First-principles data

[PBE+rVV10L] simple cubic Sn: atomic volume = 28.8 Å³ per atom; vs lab value: Sn (I41/amd): volume 27.05 Å³/atom (diffraction)
[PBE] γ-Fe2SiO4 (Fd-3m), +1.5% biaxial strain in the (001) plane: atomic volume = 10.2 Å³ per atom; vs lab value: unstrained Fe2SiO4 (Fd-3m): volume 9.98 Å³/atom (293 K, diffraction)